| Formula | Space group | System | Method | Volume [Å³/atom] | experimental value |
|---|---|---|---|---|---|
| NiAs-type vanadium(II) sulfide | P6_3/mmc, #194 | non-spin-polarized | DFT-r2SCAN | 13.2 | VS (P63/mmc): volume 14.21 Å³/atom (diffraction) |
| Mg3SbP | R3c | - | r2SCAN+rVV10 | 23.2 | - |